Calculated properties

Q: What does SevenNet-0 (machine-learned potential) give for the (11-20) face of Al5P2As3 (R3m) (6.0 Å thick layer)?
A: The surface energy γ is 0.7 J/m2.

Q: What does GGA-PBEsol give for BaSrTiHfO6 (I-4)?
A: The atomic volume is 13 Å³ per atom.

Q: What does LDA (VWN) give for the (10-10) face of hexagonal close-packed Zn (6.8 Å thick layer)?
A: The computed bandgap energy is 0.0 eV.
In experiments on bulk Zn (P63/mmc), the band gap is 0 eV (a metal, no gap).

Q: What does r²SCAN+D3(BJ) give for Si4GeC3 (P-43m) (remark: doubtful)?
A: The density of states within about 0.4 eV of the Fermi energy is 0.094 states/eV per atom.

Q: What does GGA-PBEsol give for Ba2SeSO6 (Pm)?
A: The average bond length from S to its 3 closest atoms is 1.543 Å and the average bond length from Se to its 3 closest atoms is 1.719 Å.

Task: estimate the GGA-PBEsol result for the (101) face of Sc2BiO4Br (P4/mmm) (3.6 Å thick layer).
Answer: ionization potential (IP) 5.8 eV

Q: What does MACE-MPA-0+D3(BJ) (machine-learned potential) give for InGa4P3As2 (R3m)?
A: The bulk modulus B_0 is 76 GPa.

Q: What does GGA-PBEsol give for zinc-blende FeN (F-43m)?
A: The atomic volume is 9 Å³ per atom.
In experiments on FeN (F-43m), the volume is 9.99 Å³/atom (diffraction).

Q: What does TPSS give for the (010) face of InGa2Al2As5 (Imm2) (4.0 Å thick layer) (remark: doubtful: it includes the strain energy of another functional's geometry)?
A: The surface energy γ is 0.5 J/m2.

Q: What does r²SCAN give for the (11-20) surface of NbZrN2 (P-6m2) (4.6 Å film)?
A: The workfunction is 3.8 eV.

Q: What does HSE give for a neutral O vacancy (site 2 of 4) in KLaFeTaO6 (P4mm) (30-atom cell) (remark: not the ground state)?
A: The cell spin magnetic moment is 11.04 μB and the largest local spin magnetic moment μ_spin is 3.378 μB.

Q: What does WC give for the (110) face of zinc-blende SiGe (d_slab = 7.9 Å, hydrogen termination)?
A: The ionization potential (IP) is 4.6 eV.

Task: estimate the GGA-PBEsol result for Mg5Zn2O7 (R-3m).
Answer: heat of formation -2.4 eV per atom

Q: What does r²SCAN+D3(BJ) give for Sb3GaSe4Te2 (Cm)?
A: The mean interlayer distance is 9.689 Å.

Task: estimate the WC result for the point defect P_C (site 3 of 4) in SnGe7C4 (P3m1) (25% P doping).
Answer: density of states within about 0.4 eV of the Fermi energy 0.277 states/eV per atom

Task: estimate the GGA-PBE result for the neutral point defect Li_i in NaLiNb2O6 (R3) (40-atom supercell, referenced to the pure elements).
Answer: formation enthalpy -0.2 eV